Simulation summary

According to PBE+D3(BJ), In2GaAlP4 (R3m) has a volume of 23.0 Å³ per atom.
At the DFT (PBE) level, CoCu (Cmme) shows a volume of 11.6 Å³ per atom.
According to EAM (force field), the Co-Pt-Ni compound CoPtNi2 (No. 47) has a volume of 11.6 Å³ per atom.
In the lab, Te (P3121) shows a volume of 34.00 Å³/atom (diffraction). According to SevenNet-0 (machine-learned potential), Te-I (remark: doubtful: it relaxed to a cell whose proportions differ from the given one's by over 8%) has a volume of 33.1 Å³ per atom.
At the AM05 level, the yttrium scandium aluminum oxide Y2ScAlO6 (No. 187) (at p = 9 GPa) shows a volume of 12.0 Å³ per atom.
When AgLaOS (P4/nmm) at ambient pressure is measured, the volume is 18.53 Å³/atom (diffraction). At the LAK level, AgLaOS (No. 156) (at p = 1 GPa) (remark: doubtful: this method may have relaxed the cell to another structure than the given one) shows a volume of 22.8 Å³ per atom.
At the RPBE level, InAlAsBi (No. 25) (-3% (100) biaxial strain) shows a volume of 30.7 Å³ per atom.
According to MACE-MPA-0 (machine-learned potential), ZrTa3AlC5 (R3m) (-1.5% uniaxial strain along [0001]) has a volume of 11.2 Å³ per atom.
At the DFT (PBEsol) level, the calcium strontium niobium oxide Ca3SrNb2O9 (No. 164) shows a volume of 14.9 Å³ per atom.
Measurements on Nb (Im-3m) find a volume of 18.56 Å³/atom (diffraction). According to DFT (PBE), body-centered cubic Nb has a volume of 18.1 Å³ per atom.
At the DFT (PBE) level, ordered GaP0.875Sb0.125 (No. 8) (+1.5% [010] uniaxial strain) shows a volume of 22.1 Å³ per atom.
At the PET-OMat-S (machine-learned potential) level, ordered Hf0.5Ti0.5B (No. 11) (+1% (001) biaxial strain) shows a volume of 12.1 Å³ per atom.
At the MACE-MPA-0 (machine-learned potential) level, the vanadium aluminum oxide VAlO3 (No. 155) (+0.5% (0001) biaxial strain) shows a volume of 9.7 Å³ per atom.
According to PET-OMat-S (machine-learned potential), ThCoGa4 (Cmcm) has a volume of 18.1 Å³ per atom.
At the DFT (PBEsol) level, ordered PTa0.5Nb0.5O4 (No. 6) shows a volume of 13.0 Å³ per atom.
According to DFT-LDA, MnCaSO2 (No. 123) has a volume of 12.7 Å³ per atom.
According to MACE-MPA-0 (machine-learned potential), ordered Mg0.5Zn0.5SiO3 (No. 146) (+0.5% (10-10) biaxial strain) has a volume of 9.2 Å³ per atom.
At the DFT (PBE) level, ordered Sr0.5Ca0.5ZrO3 (No. 44) (at p = 15 GPa) shows a volume of 12.8 Å³ per atom.
At the PET-OMat-S (machine-learned potential) level, ordered InSb0.5As0.5 (No. 115) (P-4m2 ordered phase, 33% dissimilar pairs) shows a volume of 33.0 Å³ per atom.
According to MACE-MPA-0 (machine-learned potential), ordered In0.5Ga0.5P0.5As0.5 (No. 160) (+0.75% (0001) biaxial strain) has a volume of 25.5 Å³ per atom.
According to DFT-LDA, PbGeSSe (No. 6) has a volume of 24.3 Å³ per atom.
According to r2SCAN meta-GGA, Nb4AsP3 (Pmm2) (+1% biaxial strain in the (001) plane) has a volume of 16.5 Å³ per atom.
According to DFT (PBE), the Sc-Mn-Ga compound ScMn3Ga7 (No. 5) has a volume of 16.1 Å³ per atom.
At the r2SCAN meta-GGA level, the Ru-Pt-Ag compound Ru2PtAg (No. 156) (at p = 8 GPa) shows a volume of 14.4 Å³ per atom.